{"formula": "Zr₃Mo₂VN₆", "sg": "P3m1, No. 156", "xc": "r2SCAN meta-GGA", "DOS near EF (about ±0.4 eV) [states/eV per atom]": 0.413, "DOS spin polarization near EF [%]": 7.79, "largest on-site spin moment [μ_B]": 0.992}
{"formula": "Ti₆CN₅", "sg": "C2/m, No. 12", "case": "(100) in-plane biaxial strain of -1%", "xc": "DFT (PBEsol)", "DOS near EF (about ±0.4 eV) [states/eV per atom]": 0.354, "strain energy [meV/atom]": 3.639, "mean biaxial stress (tension positive) [GPa]": -6.178}
{"formula": "YSc₃AlInAs₆", "sg": "Pmm2, No. 25", "xc": "DFT (PBE)", "DOS near EF (about ±0.4 eV) [states/eV per atom]": 0.219}
{"formula": "Au4In7Sb", "sg": "Amm2", "xc": "LAK", "DOS near EF (about ±0.4 eV) [states/eV per atom]": 0.329}
{"formula": "RuCo2NiSi8", "sg": "C2/m", "xc": "revPBE", "remark": "doubtful: the average over energy may be far from the value at the Fermi level itself, and can even change the other way", "DOS near EF (about ±0.4 eV) [states/eV per atom]": 0.391}
{"formula": "ScFe₆Ge₆", "sg": "P6/mmm, No. 191", "case": "AFM, alternating (0001) planes", "xc": "DFT (PBEsol)", "DOS near EF (about ±0.4 eV) [states/eV per atom]": 0.734, "largest on-site spin moment [μ_B]": 1.916, "observed": "ScFe6Ge6 (P6/mmm): ordered moment = 1.52 μB (for Fe, 2 K, powder neutron diffraction)"}
{"formula": "Hf₅Zr₂N₇", "sg": "C2/m, No. 12", "xc": "r2SCAN meta-GGA", "DOS near EF (about ±0.4 eV) [states/eV per atom]": 0.289}
{"formula": "Pd₄SiGe₃", "sg": "P2₁/m, No. 11", "case": "at 12 GPa", "xc": "DFT (PBEsol)", "DOS near EF (about ±0.4 eV) [states/eV per atom]": 0.259}
{"formula": "CoAl", "sg": "R3̄m, No. 166", "case": "moments aligned ferromagnetically", "xc": "DFT (PBEsol)", "DOS near EF (about ±0.4 eV) [states/eV per atom]": 0.930, "DOS spin polarization near EF [%]": -36.88, "largest on-site spin moment [μ_B]": 0.738}
{"formula": "TaNbN₂", "sg": "P3m1, No. 156", "case": "at 10 GPa", "xc": "revTPSS", "DOS near EF (about ±0.4 eV) [states/eV per atom]": 0.287}
{"formula": "Al₄HfTiC₅", "sg": "R3m, No. 160", "xc": "revTPSS", "DOS near EF (about ±0.4 eV) [states/eV per atom]": 0.168}
{"formula": "orthorhombic MoGe₂", "case": "under uniaxial strain of +1% in the [001] direction", "xc": "DFT (PBE)", "DOS near EF (about ±0.4 eV) [states/eV per atom]": 0.159, "strain energy [meV/atom]": 1.377, "longitudinal stress in uniaxial tension (+) or compression (−) [GPa]": 2.838}